Computed values

At the MACE-MPA-0 (machine-learned potential) level, In5GaAs3Sb3 (P3m1) shows an elastic constant C44 of 16.06 GPa, a Poisson's ratio (Hill average) of 0.316, a Vickers hardness (empirical estimate) of 2.838 GPa, a longitudinal speed of sound in a polycrystal of 3.617 km/s, a transverse speed of sound in a polycrystal of 1.875 km/s and an elastic Debye temperature of 196.9 K. At the MACE-MPA-0 (machine-learned potential) level, the iron cobalt germanide Fe2Co3Ge (P-3m1, #164) shows an elastic constant C44 of 81.69 GPa, a Poisson's ratio (Hill average) of 0.306, a longitudinal speed of sound in a polycrystal of 6.267 km/s, a transverse speed of sound in a polycrystal of 3.314 km/s and an elastic Debye temperature of 485.3 K. At the PBEsol level, Ni7Cd intermetallic (Fm-3m, #225) (fixed Ni7Zn cell) shows an elastic constant C44 of 161.3 GPa, a largest spin moment on one atom of 0.465 μB, a Poisson's ratio (Hill average) of 0.329, a longitudinal speed of sound in a polycrystal of 6.422 km/s, a transverse speed of sound in a polycrystal of 3.246 km/s and an elastic Debye temperature of 493.2 K. According to PET-MAD-S 1.6 (machine-learned potential), Sn2Hg2SeTe3 (R-3m, #166) has an elastic constant C44 of 5.47 GPa, a Poisson's ratio (Hill average) of 0.432, a longitudinal speed of sound in a polycrystal of 2.609 km/s, a transverse speed of sound in a polycrystal of 0.901 km/s and an elastic Debye temperature of 99.15 K. According to EAM (force field), Ni3CuAl2 (P3m1) (remark: doubtful: it relaxed to a cell whose proportions differ from the given one's by over 8%) has an elastic constant C44 of 22.84 GPa, a Poisson's ratio (Hill average) of 0.302, a longitudinal speed of sound in a polycrystal of 4.039 km/s, a transverse speed of sound in a polycrystal of 2.150 km/s and an elastic Debye temperature of 305.9 K. In the lab, unstrained Mn3Sn (P63/mmc) shows an ordered moment of 2.54 μB (single crystal, for Mn, single-crystal neutron diffraction at 300 K). At the HSE06 level, Mn3Sn intermetallic (Pm-3n, #223) (fixed V3Sn cell) shows an elastic constant C44 of 57.04 GPa, a largest spin moment on one atom of 3.866 μB, a Poisson's ratio (Hill average) of 0.282, a longitudinal speed of sound in a polycrystal of 5.772 km/s, a transverse speed of sound in a polycrystal of 3.182 km/s and an elastic Debye temperature of 430.1 K. At the MACE-MPA-0 (machine-learned potential) level, the scandium copper oxide ScCu2O4 (I41/a, #88) shows an elastic constant C44 of 52.71 GPa, a Poisson's ratio (Hill average) of 0.336, a longitudinal speed of sound in a polycrystal of 6.758 km/s, a transverse speed of sound in a polycrystal of 3.361 km/s and an elastic Debye temperature of 518.2 K. According to MACE-MPA-0+D3(BJ) (machine-learned potential), the lithium zirconium bromide Li2ZrBr6 (P-31m, #162) has an elastic constant C44 of 5.75 GPa and a Poisson's ratio (Hill average) of 0.254.